Computed values

Formula  Symmetry  Case  observed  Theory  Remark  Net moment [μB/atom]
Ag1 Al1 Ni2 O4  I-42m  -  -  BEEF-vdW  -  0.50
Co1 Hf1 Mo1 Zr1  P4mm  -  -  r2SCAN+SOC  -  0.12
Bi1 Mn2  P4/nmm  -  -  optB88-vdW+SOC  not the ground state  2.38
Co6 Mn1 Si4 V1  C2/m  fixed MnVCo6Ga4 cell  -  optB86b-vdW  -  0.81
Ag1 As1 Eu4  Cmmm  -  -  r2SCAN+D3(BJ)  -  5.07
Co1 Mn2 Zn1  P4mm  (100) biaxial strain, ε = +0.75%  -  DFT (LDA)  -  1.93
Co1 N1 Ni2 Pd1  P4/mmm  -  -  DFT-HSE06  -  0.79
FePt2In  P4/mmm  -  -  PBEsol+SOC  not the ground state  0.83
Co10SiGe  C2/m  -  -  v2-sregTM  -  1.24
L10 NiPt  P4/mmm  -  Ni0.5Pt0.5 (alloy, Fm-3m): saturation moment per atom 0.22 μB (average moment per atom)  r2SCAN+SOC  -  0.60
As6 C6 Mn2 Ru1  P-31m  -  -  WC  -  0.67
Fe4 Nb1 Pd1  F-43m  -  -  DFT-r2SCAN  -  1.51